Calculated properties

| formula | space group | case | functional | remark | result | measured |
|---|---|---|---|---|---|---|
| K2HgSnS4 | I-42m | - | HSEsol | - | formation enthalpy -0.83 eV atom⁻¹ | - |
| C15 HfV2 | Fd-3m | (311) surface | DFT (r2SCAN) | - | specific surface energy 2.01 J/m² | - |
| Hf3Ni4Si4 | #71 | - | DFT (PBE) | - | magnetization M 0.00 μB per atom | - |
| YBeNS | #186 | - | r²SCAN+rVV10 | - | formation enthalpy -1.70 eV atom⁻¹ | - |
| Eu2O2(SO4) | I-42m | - | DFT (r2SCAN) | - | calculated bandgap 0.13 eV | - |
| KCuSe | #194 | - | HSE06+D3 | - | average volume per atom 22.6 Å^3/atom | volume 24.06 Å³/atom (diffraction) |
| CsHgCl3 | #140 | - | r²SCAN+rVV10 | - | magnetization M 0.00 μB per atom | - |
| Be9BO9N | #156 | - | DFT (r2SCAN) | - | average volume per atom 6.7 Å^3/atom | - |
| NaCr3Se5 | #8 | - | DFT (PBE) | - | magnetization M 1.00 μB per atom | - |
| BiSeI | R3m | - | HSE06+D3 | - | calculated minimum direct band gap 1.98 eV; bandgap calculated with spin–orbit coupling (SOC) 0.85 eV; theoretical density 6.97 g/cm^3; energy above the convex hull of competing phases 32 meV per atom | BiSeI (Pnma): smallest direct gap 1.39 eV (film, room-temperature photoluminescence peak), optical gap 1.28 eV (optical absorption), density 7.16 g/cm³ (298 K, X-ray) |
| NaLiTe | #216 | - | r²SCAN+rVV10 | - | average volume per atom 27.6 Å^3/atom | NaLiTe (Pnma): volume 25.07 Å³/atom (diffraction) |
| Ba2Ce2Mg2N5 | #164 | - | DFT (r2SCAN) | the magnetic order is undecided | magnetization M 0.07 μB per atom | - |